monoclinic RbLiZnS2 (C2/c) (+4.5% biaxial (100) strain at constant perpendicular cell length) was studied in OFR2, where its calculated band gap equals 2.57 eV. ZnHgSSe (Cc) was studied in MACE-MPA-0 (machine-learned potential), where its formation energy equals -0.46 eV per atom. Measurements on Fe (Im-3m) find a volume of 11.78 Å³/atom (diffraction). Within r2SCAN meta-GGA, A15 Fe is found to have a volume of 12.0 Å³ per atom. FrAg3S2 (C2/m) was studied in r2SCAN meta-GGA, where its mean electronic relative permittivity equals 4.304 and its long-wavelength refractive index (mean over directions) equals 2.075. Within r2SCAN meta-GGA, MgSnCu3Ag (R3m) is found to have a density of states within about 0.2 eV of the Fermi level of 0.150 states/eV per atom. Within HSE06 hybrid DFT, rock-salt TiN (Fm-3m) (+2.4% biaxial strain in the (111) plane, other dimensions held) is found to have a density of states within about 0.2 eV of the Fermi level of 0.342 states/eV per atom, a mean Fermi velocity of 8.740 10⁵ m/s, an energy relative to the unstrained cell of 24.03 meV/atom and a mean in-plane stress, positive in tension of 16.25 GPa. monoclinic Ca2AuCu3 (Cm) was studied in BEEF-vdW, where its density of states within about 0.2 eV of the Fermi level equals 0.371 states/eV per atom. Within r²SCAN+SOC, Cu3Sc3SiSe8 (P-4) (-3.6% biaxial strain in the (001) plane) is found to have a volume of 24.1 Å³ per atom. Within r2SCAN meta-GGA, tetragonal SrZn2InGa (I4mm) is found to have a formation energy of -0.37 eV per atom. Within DFT (PBEsol), tetragonal MgTi2Zn (P4mm) (lattice parameters set to MgSc2Zn values) is found to have a resistivity times mean free path, ρλ (in the basal plane) of 17.84 10⁻¹⁶ Ω m² and a resistivity times mean free path, ρλ (along c) of 12.90 10⁻¹⁶ Ω m². tetragonal Ag2Ni3Zn (P4/mmm) was studied in DFT (PBEsol), where its volume equals 12.8 Å³ per atom. Within HSE06 hybrid DFT, rhombohedral Mg2GeZn2O5 (R3m) is found to have a volume of 12.7 Å³ per atom. orthorhombic Br3F (Cmc21) was studied in PBEsol+D3, where its calculated smallest direct gap equals 1.390 eV. Within TPSS, tetragonal BaSr3Cl4Br4 (I4mm) is found to have a calculated band gap of 4.72 eV. rhombohedral BaGa2As2O7 (R32) was studied in HSE06 hybrid DFT, where its formation energy equals -1.93 eV per atom. tetragonal Mn2RuAl3 (P4/mmm) was studied in DFT (PBEsol), where its transverse speed of sound in a polycrystal equals 3.530 km/s and its elastic Debye temperature equals 501.3 K. Within DFT (PBEsol), Ca10CuAg (I4/mmm) (+2.4% biaxial strain in the (110) plane) (remark: without LO-TO splitting) is found to have a highest zone-center phonon frequency of 179 cm⁻¹. rhombohedral CsMg2Cd2P3 (R-3m) was studied in DFT-LDA, where its volume equals 24.0 Å³ per atom. Within DFT (PBEsol), Zn2Ge (Fm-3m) is found to have a lowest optical phonon at the zone centre (negative if imaginary) of 128.9 cm⁻¹. Within DFT-LDA, ZnGaAl (F-43m) is found to have a lowest optical phonon at the zone centre (negative if imaginary) of 165.3 cm⁻¹. tetragonal HfRhCuZn (I-4m2) was studied in mBEEF, where its formation energy equals -0.49 eV per atom. triclinic ScO2 (P-1) was studied in optB88-vdW, where its density of states within about 0.2 eV of the Fermi level equals 0.321 states/eV per atom. pyrochlore Lu2Ti2O7 (Fd-3m) was studied in r²SCAN+D3(BJ)-ATM, where its volume equals 11.3 Å³ per atom. Within PET-MAD-S 1.6 (machine-learned potential), orthorhombic SrCuO2 (Cmcm) (at p = 5 GPa) is found to have a lowest optical phonon at the zone centre (negative if imaginary) of 74.40 cm⁻¹.